Calculated properties

compound; space group; system; theory; remark; result; measured
Ni3CoFe3; Imm2; -; DFT-PBEsol; -; total magnetic moment per atom 1.56 μ_B/atom; -
In2RuLi; Fm-3m; -; DFT-r2SCAN; -; "density of states N(E) averaged over approximately EF ± 0.2 eV 0.471 states/eV per atom; average vF 6.776 10⁵ m/s"; -
SnLiMg; F-43m; -; PET-OMat-S (machine-learned potential); -; "polycrystalline shear modulus in the Voigt-Reuss-Hill approximation 12.04 GPa; polycrystalline Young's modulus (Hill) 33.06 GPa; elastic stiffness coefficient c11 60.06 GPa; elastic stiffness coefficient c12 34.86 GPa; elastic stiffness coefficient c44 11.69 GPa; ν (Hill average) 0.373"; -
Cu3AgCo; I4mm; ε_biax = +1.6% in the (001) plane; EAM (force field); -; "energy relative to the unstrained structure 1.435 meV per atom; average in-plane stress (σxx + σyy)/2 (tensile > 0) 1.017 GPa"; -
hexagonal WO3; P6/mmm; +4.5% shear, axes [11-20] and [1-100]; PET-OMat-S (machine-learned potential); -; "energy relative to the unstrained structure 13.66 meV per atom; σ_shear 6.176 GPa"; -
AlGaP2; R3m; R3m ordered phase, 12% dissimilar pairs; DFT-HSE06; doubtful: it includes the strain energy of another functional's geometry; energy measured from that of the R3m ordering with an unlike-pair fraction of 25% -0.471 meV per atom; -
Zr3Co2Ge3; Cmcm; -; DFT-PBE; -; "a 3.921 Å; b lattice parameter 10.20 Å; c 13.23 Å"; -
BiAsSe2Te; -; nanosheet; revPBE; -; IP 5.22 eV; -
Mn2K3O4; Fddd; -; DFT-r2SCAN; -; total magnetic moment per atom 1.00 μ_B/atom; -
NbHfC2; P4/mmm; +1.6% equibiaxial strain in (100), other strain components zero; DFT-PBE; -; computed band gap Eg 0.00 eV; -
AlInZnO4; Imma; +1.12% shear, axes [100] and [001]; DFT-r2SCAN; -; "energy relative to the unstrained structure 0.458 meV per atom; σ_shear 1.188 GPa"; -
bcc Ta; -; -; SCAN; -; average volume per atom 17.6 Å3/atom; volume 18.01 Å³/atom (diffraction)
Mo2S3Se; Pm; -; PBE+D3(BJ); -; E_f -0.93 eV atom⁻¹; -
Ga7Pd3; Im-3m; -; DFT-r2SCAN; -; "a 8.780 Å; ρ_calc 7.924 g/cm3; ⟨dNN⟩ 2.579 Å"; a = 8.76 Å (Ir3Sn7 type)
SnAgNa; P6_3/mmc; -; SevenNet-0 (machine-learned potential); -; average volume per atom 22.4 Å3/atom; -
CdSrPF; P4/nmm; -; rVV10; -; "elastic stiffness coefficient c33 70.53 GPa; elastic stiffness coefficient c44 26.18 GPa; ν (Hill average) 0.282; polycrystalline longitudinal sound velocity 4.266 km/s; polycrystalline shear wave velocity 2.351 km/s; θD from elastic constants 284.7 K"; -
CdMgSSe; P3m1; +1% uniaxial strain along [1-100]; DFT-HSE06; -; computed lowest direct band-gap energy E_dir 2.142 eV; -
Ni3Pt3FeMn; P-4m2; ε_biax = +1.5% in the (001) plane; DFT-r2SCAN; -; average volume per atom 13.2 Å3/atom; -
PF5; P6_3/mmc; -; DFT (LDA); -; computed lowest direct band-gap energy E_dir 7.328 eV; -
TiNbGeSi3; C2; -; PET-MAD-S 1.6 (machine-learned potential); -; average volume per atom 14.6 Å3/atom; -
Sn2CaSrO6; P4/mmm; -; DFT-PBE; -; electron effective mass 0.19 mₑ; -
MoLi3I6; Fm-3m; pressurized to 15 GPa; DFT-PBEsol; -; "a 9.979 Å; ρ_calc 5.870 g/cm3; ⟨dNN⟩ 2.669 Å"; -
AlInN2; I-42d; ε_biax = +3.6% in the (001) plane; PBEsol+D3(BJ); -; average volume per atom 12.7 Å3/atom; -
TaNbN2; P-6; -; PET-OMat-S (machine-learned potential); -; "polycrystalline shear modulus in the Voigt-Reuss-Hill approximation 169.4 GPa; polycrystalline Young's modulus (Hill) 427.6 GPa; elastic stiffness coefficient c11 496.6 GPa; elastic stiffness coefficient c12 214.5 GPa; elastic stiffness coefficient c13 165.0 GPa; elastic stiffness coefficient c33 618.0 GPa"; -